First-principles data

DFT (PBEsol) predicts that Ru7Co in Amm2 has a V/N of 13 Å³ per atom.
DFT-LDA predicts that C40 CrSi2 in P6_222 has a V/N of 11 Å³ per atom. As measured, it has a volume of 12.02 Å³/atom (diffraction).
r2SCAN meta-GGA gives a sheet of PbO an IP of 4.8 eV.
WC gives ordered Si0.5Ge0.5 in P6_3/mmc a V/N of 18 Å³ per atom.
GFN1-xTB (tight binding) gives Ge3C in P-4m2 (+1% uniaxial strain along [100]) a V/N of 18 Å³ per atom.
DFT (PBEsol) predicts that ThCr2Si2-type BaRu2As2 has a (ρλ)_c of 31.66 10⁻¹⁶ Ω m².
PET-MAD-S 1.6 (machine-learned potential) predicts that YNbCu2Si4 in P4mm has a C44 of 103.7 GPa.
HSE06 hybrid DFT predicts that HfMoO5 in C2/m (Cm chemical order, 86% hetero-pairs) has a theoretical VBM–CBM gap of 3.3 eV.
SCAN gives SnPb2S3 in I4/mmm (+1.5% uniaxial strain along [001]) a V/N of 26 Å³ per atom.
TPSS predicts that Ta3Co8Al in R3m (at 15 GPa) has a magnetization M of 0.2 μB per atom.
MACE-MPA-0 (machine-learned potential) gives SrAl2ZrO6 in Imm2 (+0.8% biaxial strain in the (001) plane) a V/N of 11 Å³ per atom.
HSE06@PBE predicts that bütschliite K2CaC2O6 (uniaxially strained by +4.5% along [1-100], zero transverse strain) has a theoretical VBM–CBM gap of 6.3 eV.
r2SCAN meta-GGA predicts that SrAlGeH in P3m1 (remark: doubtful: it includes the strain energy of another functional's geometry) has a ΔHf of -0.6 eV/atom.
DFT (PBEsol) gives ordered Sc0.5In0.5N in Cm a theoretical minimum direct band gap of 1.415 eV.
PET-MAD-S 1.6 (machine-learned potential) predicts that CaCuO2 in P4/mmm has a V/N of 12 Å³ per atom.
SevenNet-0 (machine-learned potential) gives CdTe in P6_3/mmc a V/N of 29 Å³ per atom. As measured, CdTe (F-43m) has a volume of 34.01 Å³/atom (diffraction).